Simulation summary

Compound & Symmetry & Case & Theory & Remark & Result & measured \\
\hline
In2SbAlN4 & #82 & - & SevenNet-l3i5 (machine-learned potential) & without LO-TO splitting & highest Γ-point phonon frequency 616 1/cm & - \\
NbTaNa2O6 & #146 & - & AM05 & doubtful & harmonic mean of the directional hole effective masses 4.739 mₑ & - \\
Fe2P-type NiCoP & - & - & PBE & - & V/N 10.8 Å^3/atom & - \\
ZrPb & Pnma & - & LDA & - & V/N 23.0 Å^3/atom & - \\
Mo4SSeTe6 & #6 & +1.5% strain along [010], no Poisson relaxation & HSE06@PBE & - & computed lowest direct band-gap energy E_dir 1.321 eV & - \\
NaLiI2O6 & Pc & - & MACE-MPA-0 (machine-learned potential) & - & ΔH_f -1.12 eV per atom & - \\
Co2AuCu3Sn6 & P312 & +3.6% uniaxial strain along [11-20], other dimensions held & PBEsol & - & mean NN distance 2.577 Å; minimum first-shell coordination distance d_min of Co 2.564 Å; longest center-to-vertex distance in the Co coordination polyhedron 2.667 Å & - \\
Ni5PtMn2 & #65 & - & PBEsol & - & longest center-to-vertex distance in the Ni coordination polyhedron 2.616 Å & - \\
zinc-blende cadmium(II) telluride & #216 & - & PBE+D3(BJ) & - & V/N 35.0 Å^3/atom & volume 34.01 Å³/atom (diffraction) \\
V3CdMgO8 & #186 & - & r²SCAN & - & maximum atom-resolved spin moment 1.020 μB & - \\
PbHgSSe & P3m1 & - & PBE & - & computed lowest direct band-gap energy E_dir 0.286 eV & - \\
SnGeO4 & #13 & - & PET-MAD-S 1.6 (machine-learned potential) & - & V/N 10.4 Å^3/atom & - \\
DyFePd4 & P-6m2 & - & PET-OMat-S (machine-learned potential) & - & lowest zone-center optical phonon frequency (negative if imaginary) -47.20 1/cm & - \\
GeSi3C4 & #156 & same cell size and shape as PbSi3C4 & PBEsol & - & VRH shear modulus G 150.3 GPa; isotropic Young's modulus in the Voigt–Reuss–Hill (VRH) scheme 324.6 GPa; second-order elastic constant C11 354.2 GPa; second-order elastic constant C12 39.89 GPa; second-order elastic constant C13 3.64 GPa & - \\
Co8FeNb3 & #186 & - & PBE & - & maximum atom-resolved spin moment 1.980 μB & - \\
Sn2NiCu2Ag3 & #38 & (010) biaxial strain, ε = -0.75% & LDA & - & electronic density of states near the Fermi level (within about 0.2 eV) 0.408 states/eV per atom & - \\
Tl2Ba2CuO6 & I4/mmm & - & LDA & - & V/N 15.1 Å^3/atom & Tl2Ba2CuO6 (Cmce): volume 15.87 Å³/atom (diffraction) \\
B1 zirconium(III) nitride & - & - & revTPSS & - & computed E_gap 0.00 eV & band gap 0 eV (NaCl type, a metal, no gap) \\
sodium manganese(III) oxide & #2 & (001) biaxial strain, ε = -2.4% & PBEsol & - & V/N 10.4 Å^3/atom & unstrained NaMnO2 (C2/m): volume 10.70 Å³/atom (diffraction) \\
Ni6ScC2Te2 & #6 & (100) biaxial strain, ε = +2.4% & PBEsol & - & electronic density of states near the Fermi level (within about 0.4 eV) 0.571 states/eV per atom; ΔE vs. the undeformed cell 6.042 meV atom⁻¹; avg. in-plane stress (+ = tension) 2.708 GPa & - \\
InS & C2/m & - & r2SCAN+D3(BJ) & - & V/N 23.6 Å^3/atom & InS (Pnnm): volume 23.29 Å³/atom (diffraction) \\
Mg4PCl5 & #189 & - & r²SCAN & - & computed lowest direct band-gap energy E_dir 3.445 eV & - \\
TiPbSr2O6 & #99 & - & SevenNet-l3i5 (machine-learned potential) & - & V/N 15.1 Å^3/atom & - \\
Co2SiO4 & Fd-3m & spins ferromagnetic & SCAN & - & total magnetic moment per atom 0.86 μB/atom & - \\
germanium oxide & #12 & same cell size and shape as TiO2 & PBE & - & VRH shear modulus G 36.46 GPa; isotropic Young's modulus in the Voigt–Reuss–Hill (VRH) scheme 90.13 GPa & unstrained GeO2 (amorphous, vitreous): shear modulus 18.1 GPa (298 K), Young's modulus 45 GPa (77 K) \\
rhombohedral lithium metaniobate & #161 & - & r²SCAN & - & V/N 10.6 Å^3/atom & volume 10.62 Å³/atom (diffraction) \\
RuFe & #166 & - & PET-OMat-S (machine-learned potential) & not the ground state & V/N 12.9 Å^3/atom & - \\
PbSrSn2O6 & P4/mmm & - & PBE & - & computed E_gap 1.01 eV & - \\
Sn2SSe & - & isolated sheet, same cell size and shape as Ge2SSe & PBEsol & - & IP 4.21 eV & - \\
Al2Ru & P-3m1 & on the lattice of Al2Cu & revPBE & without LO-TO splitting & highest Γ-point phonon frequency 351 1/cm & - \\
Cs2CrCl4 & I4/mmm & - & PBEsol & - & DOS at E_F 0.122 states/eV per atom; spin polarization near E_F 100 %; maximum atom-resolved spin moment 3.414 μB & - \\
magnesium germanium diarsenide & #156 & - & LDA & - & V/N 24.5 Å^3/atom & - \\